Computed values

[r²SCAN] orthorhombic ordered In0.25Ga0.75As0.5Sb0.5 [Amm2], +1.5% (010) biaxial strain: average volume per atom = 27.8 A^3/atom
[LDA] rock-salt LaSe [Fm-3m]: average volume per atom = 26.9 A^3/atom [lab value: volume = 27.60 Å³/atom (diffraction)]
[PBE] tetragonal NiRu [P4/mmm] (remark: without LO-TO splitting): highest phonon wavenumber at q = 0 (without LO–TO splitting) = 226 cm⁻¹
[PBEsol] monoclinic Cr3FeAs4 [P2/m]: average volume per atom = 14.9 A^3/atom
[LDA] rhombohedral ordered CsTlI1.5Cl1.5 [R3m], +1% (0001) biaxial strain: harmonic mean of the directional hole effective masses = 0.669 m_e
[PBEsol] orthorhombic ScNbGe4 [F222]: near-Fermi-level density of states (DOS, window half-width ≈ 0.2 eV) = 0.346 states/eV per atom
[PET-OMat-S (machine-learned potential)] tetragonal MnPt2Ni9 [P4/mmm]: ΔHf = -0.08 eV/atom
[r²SCAN] C, 2D form, uniaxial strain of +1% in the sheet plane, transverse to the shortest primitive vector: calculated VBM–CBM gap = 0.00 eV
[EAM (force field)] orthorhombic Fe3Co2Ni [Cmmm], +2% (001) biaxial strain (remark: doubtful: it relaxed to a cell whose proportions differ from the given one's by over 8%): average volume per atom = 11.5 A^3/atom
[PET-OMAD-S (machine-learned potential)] orthorhombic ordered Ge0.125Si0.875 [Pmm2]: average volume per atom = 20.3 A^3/atom
[PBE] Ti4InAlC2 [P-6m2], +3% biaxial strain in the (0001) plane, other dimensions held: calculated VBM–CBM gap = 0.00 eV
[WC] cubic Ti3Sn [Pm-3m]: total density of states (TDOS) at EF = 1.225 states/eV per atom, average electron speed at the Fermi level = 2.039 10⁵ m/s
[PBEsol] tetragonal WRu [P4/mmm]: near-Fermi-level density of states (DOS, window half-width ≈ 0.4 eV) = 0.907 states/eV per atom, E − E(R-3m ordering) = -90.70 meV atom⁻¹
[LDA] trigonal TiSnS3Se [P3m1], -3% (0001) biaxial strain: strain-induced change in total energy = 21.20 meV atom⁻¹, mean biaxial stress (tension positive) = -5.843 GPa
[PBE] CuAu-ordered GaP0.5As0.5, +0.5% (001) biaxial strain (remark: doubtful): mean clamped-ion dielectric constant = 13.08
[PBEsol] triclinic ordered HfSn0.5Si0.5O4 [P-1], under biaxial strain of +1% in the (010) plane, other dimensions fixed: calculated VBM–CBM gap = 2.80 eV
[PBEsol] monoclinic ordered W0.5Mo0.5Te2 [P21/m], +0.8% (001) biaxial strain: near-Fermi-level density of states (DOS, window half-width ≈ 0.4 eV) = 0.343 states/eV per atom
[PBEsol] triclinic Ag2PbP2O7 [P-1], -1% [100] uniaxial strain: longest O–neighbour distance in the first coordination sphere = 1.635 Å
[PBEsol] tetragonal Hf4CN2 [I4/mmm]: near-Fermi-level density of states (DOS, window half-width ≈ 0.2 eV) = 0.463 states/eV per atom
[rev-vdW-DF2] ZrTaTe4 [P-3m1]: cell length a = 3.798 Å, cell parameter along the c axis = 13.48 Å, density = 7.719 g/cm^3, mean nearest-neighbour (NN) spacing = 2.852 Å, shortest Zr–neighbor distance in the first coordination shell = 2.884 Å, longest Zr–neighbour distance in the first coordination sphere = 2.884 Å
[PBEsol] NiBrI, 2D form (remark: without LO-TO splitting): highest phonon wavenumber at q = 0 (without LO–TO splitting) = 190 cm⁻¹
[PBE] orthorhombic ZrSnO4 [Cmmm], -3% (010) biaxial strain: strain-induced change in total energy = 41.10 meV atom⁻¹, mean biaxial stress (tension positive) = -18.10 GPa
[PBE+U] rhombohedral Sr3CoCrO6 [R-3c]: average volume per atom = 13.0 A^3/atom
[PBE] ZrSi3C2Ge2 [Pm]: average volume per atom = 15.4 A^3/atom